First-principles data

| Crystal | Space group | System | Functional | Remark | Result | experiment |
|---|---|---|---|---|---|---|
| NbTi3C4 | Pmmm | biaxial ε∥ = -1.2%, (001) plane | DFT (PBEsol) | - | longest distance from Ti to its first shell of neighbours 2.180 Å; strain normal to the (001) plane 0.704 % | - |
| CaTl3 | Pm-3m | - | DFT (PBEsol) | - | volume 26.9 Å³/atom | volume = 27.54 Å³/atom (diffraction) |
| ordered In0.8Al0.2As0.2Sb0.8 | R3m | - | DFT (PBE) | - | density 5.151 g/cm³; mean distance to the nearest neighbour 2.760 Å; lattice constant a 4.571 Å; lattice constant c 56.02 Å; mean distance from the Al site to its 4 nearest neighbours 2.746 Å | - |
| Pt3S2Se4 | C2/m | - | rev-vdW-DF2 | - | shortest distance from S to its first shell of neighbours 2.406 Å; longest distance from S to its first shell of neighbours 2.427 Å | - |
| Sc2PBr | P4/mmm | - | SevenNet-0 (machine-learned potential) | - | volume 19.0 Å³/atom | - |
| MoWO6 | P4mm | -0.8% biaxial strain in the (001) plane | PBE0@PBE | - | calculated smallest direct gap 2.365 eV | - |
| Gd2OsSi3 | P6_3/mmc | - | PBE+U | - | largest spin moment on one atom 6.930 μB | - |
| GaAlNSb | Pmc2_1 | - | DFT-LDA | doubtful | density of states within about 0.2 eV of the Fermi level 0.368 states/eV per atom | - |
| GeScSb3S7 | P3m1 | [0001] axis strained uniaxially by -3% | DFT-LDA | - | volume 21.2 Å³/atom | - |
| MnP-type ZrTe | Pnma | - | PET-OMat-S (machine-learned potential) | - | volume 24.7 Å³/atom | volume = 24.20 Å³/atom (293 K, diffraction) |
| Pt3CdSe4 | - | freestanding sheet, in the Pt3GeSe4 lattice | DFT (PBE) | doubtful | electron affinity 4.86 eV | - |
| RbAgO | P4/nmm | on the lattice of RbKO | DFT (PBEsol) | - | mean electron mass 0.53 m_e | - |
| Ta2RuFe | P4/mmm | in the V2RuFe lattice | DFT (PBE) | - | net moment 0.29 μB/atom | - |
| zinc-blende GaSb | F-43m | +2% biaxial strain in the (001) plane | LAK | - | volume 31.4 Å³/atom | - |
| boron phosphide | P-6m2 | - | rev-vdW-DF2 | - | shear modulus (Hill average) 46.50 GPa; Young's modulus (Hill average) 114.4 GPa; energy relative to the P63/mmc structure 3.65 meV/atom; Poisson's ratio (Hill average) 0.231 | BP (F-43m): shear modulus = 136 GPa, Young's modulus = 324 GPa, Poisson's ratio = 0.19 |
| Ba2VRuO6 | P4/mmm | +2.4% shear strain between [100] and [001] | DFT-LDA | doubtful | spin polarisation near the Fermi level 3.00 % | - |
| SnSi7 | P3m1 | +1.2% uniaxial strain along [0001] | SCAN | - | density of states within about 0.2 eV of the Fermi level 0.081 states/eV per atom | - |
| sodium ferrite | C2/m | biaxial ε∥ = +2.4%, (100) plane | AM05 | - | net moment 0.00 μB/atom | unstrained NaFeO2 (R-3m): saturation moment per atom = 1.25 μB (in a saturating field, pulsed-field magnetization to 25 T) |
| geikielite (MgTiO3) | R-3 | +2% biaxial strain in the (0001) plane | DFT (PBE) | - | calculated smallest direct gap 3.483 eV | unstrained MgTiO3 (geikielite, R-3): band gap = 3.7 eV |
| In2B5P7 | R3m | - | DFT (PBEsol) | - | density of states within about 0.4 eV of the Fermi level 0.211 states/eV per atom | - |
| WSiC2 | P3m1 | - | PW91 | - | density of states within about 0.4 eV of the Fermi level 0.409 states/eV per atom | - |
| A15 V3Ge | Pm-3n | - | SevenNet-0 (machine-learned potential) | - | energy of formation -0.34 eV/atom | formation enthalpy = -141.2 kJ/mol (cubic, 298 K) |
| iron phosphorus trisulfide | C2/m | biaxial ε∥ = +0.75%, (001) plane | DFT-LDA | - | largest spin moment on one atom 3.504 μB | unstrained FePS3 (monoclinic layered, C2/m): ordered moment = 4.52 μB (single crystal, for Fe, 2 K, single-crystal neutron diffraction) |
| ordered Ge0.125Sn0.875 | P-43m | [110] axis strained uniaxially by +1.6% | PET-OMat-S (machine-learned potential) | - | volume 35.4 Å³/atom | - |